| formula | symmetry | case | measured | theory | result |
|---|---|---|---|---|---|
| trigonal Sc2In4O9 | P-3c1 | - | - | derived from DFT (r2SCAN) | starting DFT (r2SCAN) gap for G0W0 3.06 eV |
| anorpiment (arsenic(III) sulfide) | - | - | As2S3 (amorphous): formation enthalpy = -66.9 kJ/mol (298.15 K) | r2SCAN+rVV10 | heat of formation -0.17 eV atom⁻¹ |
| A15 Mo3Ir | - | (100) surface | - | r2SCAN | surface energy 3.00 J/m2 |
| zinc-blende AlAs | F-43m | - | density = 3.73 g/cm³ (300 K), cohesive energy = 178 kcal/mol | r2SCAN+rVV10 | D_calc 3.72 g/cm3; energy above the convex hull of competing phases -608 meV/atom; E_coh per atom 4.01 eV atom⁻¹ |
| monoclinic potassium hexaiodotellurate | P21/c | (101) surface | - | r2SCAN+rVV10 | surface energy 0.22 J/m2 |
| tetragonal Ba2TeSe2 | I4/mmm | - | - | r2SCAN+rVV10 | magnetic moment 0.00 μ_B/atom |
| tetragonal CaFe4Al8 | I4/mmm | - | ordered moment = 0.714 μB (for Fe, 4 K, neutron powder diffraction) | r2SCAN | max. atomic moment 2.13 μB; net magnetization 0.48 T; Fermi-level spin polarization magnitude 35 %; lowest energy among non-FM spin configurations, referenced to FM 26 meV per magnetic atom |
| Ag3Ni4ScO12 | Im-3 | - | - | r2SCAN | rigidity modulus 85 GPa; Young's modulus 225 GPa |